DFT results

At the DD-r2SCANH level, Te substituting for S (next to 2 Be) in MgBe2S3 in Cc (1 in 18) shows a computed width of the largest electronic gap close to EF of 4.261 eV and a computed HOMO-LUMO gap of 4.261 eV.
At the LDA level, K2AcLaS4 in P2/m shows a computed width of the largest electronic gap close to EF of 2.543 eV and a computed HOMO-LUMO gap of 2.543 eV.
According to HISS, neutral Si on the Ge site (Si_Ge) (site 14 of 15) in ordered Ge0.9375Si0.0625 in Cm, no. 8 (64-atom cell) has a computed width of the largest electronic gap close to EF of 1.004 eV and a computed HOMO-LUMO gap of 1.004 eV.
According to HSE06, Pd incorporated on the Bi sublattice (Pd_Bi) (6-fold site) in dibismuth tetroxide (BiO2) in P-1, no. 2 (1 in 12) has a computed width of the largest electronic gap close to EF of 1.446 eV, a computed HOMO-LUMO gap of 0.251 eV, a net spin magnetization integrated over the cell of 1 μB and a largest single-site spin moment (m_max) of 0.181 μB. As measured, undoped BiO2 (C2/c) has a band gap of 2.0 eV (powder).
According to HSE06, Ga substituting for B in Ba2MgB2O6 in R-3m (1 in 8) has a computed width of the largest electronic gap close to EF of 5.707 eV and a computed HOMO-LUMO gap of 5.707 eV.
At the r²SCAN level, RbTbS2 in R-3m (remark: doubtful) shows a computed width of the largest electronic gap close to EF of 1.297 eV.
According to OFR2, Ba2LaSbO6 in C2/m, no. 12 has a computed width of the largest electronic gap close to EF of 4.183 eV and a computed HOMO-LUMO gap of 4.183 eV.
According to r²SCAN, a neutral I-site vacancy (V_I) (site 1 of 2) in a sheet of TaOI2 (32-atom cell) has a computed width of the largest electronic gap close to EF of 1.213 eV and a computed HOMO-LUMO gap of 0.000 eV.
According to HSE06, MgAg2GeS4 in I-4, no. 82 has a computed width of the largest electronic gap close to EF of 2.459 eV and a computed HOMO-LUMO gap of 2.459 eV.
According to LDA, a neutral native Sb interstitial (Sb_i) in InSbCl6 in P312, no. 149 (24-atom cell) has a computed width of the largest electronic gap close to EF of 1.176 eV and a computed HOMO-LUMO gap of 0.000 eV.
At the HSE06 level, Rh incorporated on the Zn sublattice (Rh_Zn) in Ag2ZnSiO4 in Pc, no. 7 (1 in 4) shows a computed width of the largest electronic gap close to EF of 1.522 eV, a computed HOMO-LUMO gap of 1.522 eV and a net spin magnetization integrated over the cell of 3 μB.
According to B3LYP, S incorporated on the I sublattice (S_I) in β-copper monoiodide in P-3m1, no. 164 (1 in 18) (remark: doubtful: the k-mesh, or the interpolation on it, may be too coarse) has a computed width of the largest electronic gap close to EF of 2.297 eV. Experiment gives undoped CuI (sphalerite, F-43m) a band gap of 3.06 eV (298 K).
According to r²SCAN, Cl incorporated on the Se sublattice (Cl_Se) (site 1 of 5) in Zn6Se5Te in P3m1, no. 156 (5% Cl) has a computed width of the largest electronic gap close to EF of 0.824 eV and a computed HOMO-LUMO gap of 0.000 eV.
At the HSE06 level, P incorporated on the O sublattice (P_O) (site 2 of 4) in Ti3SnO8 in P2, no. 3 (1 in 16) shows a computed width of the largest electronic gap close to EF of 1.688 eV and a computed HOMO-LUMO gap of 0.000 eV.
According to PBE0, neutral Rb on the Cs site (Rb_Cs) in CsRbHgTe in F-43m, no. 216 (32-atom cell) has a computed width of the largest electronic gap close to EF of 3.069 eV and a computed HOMO-LUMO gap of 3.069 eV.
At the HISS level, N incorporated on the O sublattice (N_O) (site 1 of 3) in ferrous selenate (FeSeO4) in Pmn21, no. 31 (6.25% N) (remark: not the ground state; doubtful) shows a computed width of the largest electronic gap close to EF of 3.336 eV.